According to r2SCAN, Nb7Sn (space group Fmmm) has a density of 8.40 g/cm³, an energy above competing phases of 250 meV/atom, a cohesive energy of 5.90 eV/atom and a states at Fermi level of 1.10 per eV per atom.
At the r2SCAN level, Mo2Ga2C (space group P63/mmc) shows a shear modulus of 94 GPa and a Young's modulus of 237 GPa.
At the r2SCAN level, Ta2Ga (space group I4/mcm) shows a bulk modulus of 204 GPa.
According to r2SCAN, Ba3In2O6 (space group I4/mmm) has a hole self-trapping energy of 0.18 eV and a depth of the self-trapped hole's level of 0.84 eV.
At the RPBE against the same mixture relaxed again level, Ti2NbO6 (space group P-31m) (compare: mixture) shows an energy in RPBE above the mixture of its competing phases of 79 meV per atom.
At the r2SCAN level, KSr4(BO3)3 (space group Ama2) shows a depth of the self-trapped hole's level of 2.40 eV and a hole self-trapping energy of 1.13 eV.
According to r2SCAN, DyNbO4 (space group C2/c) has an elongation of the equilibrium shape of 1.08, a flatness of the equilibrium shape of 1.37, a share of the equilibrium shape on its main form of face of 30 %, a mean surface energy of the equilibrium shape of 1.09 J/m², a formation energy of a 5 nm particle of -3.375 eV per atom and a sphericity of the equilibrium shape of 0.91.
According to r2SCAN, the (01-12) Y2Ni4Ga3 surface (space group R-3m) (spin-paired calculation) has a surface energy of 1.24 J/m2.
According to r2SCAN, LaRh2Al3 (space group P6/mmm) has a volume of 18.1 Å³/atom.
According to r2SCAN, La6SnO12 (space group P-1) has a volume of 16.3 Å³/atom.
According to r2SCAN, AlGeO2 (space group R-3m) has a formation energy of -2.24 eV/atom.
According to r2SCAN, Y15Ge16VO56 (space group Cm) (remark: the magnetic order is undecided) has a net magnetic moment of 0.02 μB/atom.
At the r²SCAN+rVV10 level, Cs2Sr3Cl8 (space group C2/m) shows a density of 2.67 g/cm³, an energy above competing phases of 80 meV/atom and a cohesive energy of 4.07 eV/atom.
At the r2SCAN level, CsYF4 (space group Cmcm) shows a bulk modulus of 34 GPa.
According to r2SCAN, the (0 1 0) Ag2HgSnSeS3 surface (space group Cm) has an adsorption energy of whole H2 in r2SCAN of -0.06 eV.
At the PBEsol level, Hf4SiC2 (space group Cmcm) shows a density of 12.03 g/cm³, an energy above competing phases of 59 meV/atom and a states at Fermi level of 0.37 per eV per atom.
At the r2SCAN level, the (10-10) surface of Yb3Ge5 (space group P-62m) shows an adsorption energy of whole NH3 in r2SCAN of -1.16 eV.
At the r2SCAN level, the (20-21) SrCu3Si2 surface (space group P6/mmm) (slab: large) shows an adsorption energy of H by r2SCAN of -0.95 eV, an adsorption energy of O by r2SCAN of -1.70 eV and an adsorption energy of H less that of O by r2SCAN of 0.75 eV.
At the r2SCAN level, Y3Ru(PO4)4 (space group P1) shows a density of 4.61 g/cm³, an energy above competing phases of 102 meV/atom and a cohesive energy of 6.03 eV/atom.
According to r2SCAN, beta-BaB4O7 has a calculated least direct gap of 7.34 eV.
According to r2SCAN, TlCa2Pb2Te5 (space group I4/mmm) has a formation energy of -1.00 eV/atom.
According to r2SCAN, Dy3Au3Bi4 (space group I-43d) has a volume of 25.6 Å³/atom.
At the r²SCANh level, ordered Cu2Cd0.875Zn0.125SnS4 (space group I-42m) shows a calculated band gap of 1.01 eV.
At the r2SCAN level, ScNiSn (space group Pnma) shows a volume of 18.0 Å³/atom. Measurements on it find a volume of 18.03 Å³/atom (diffraction).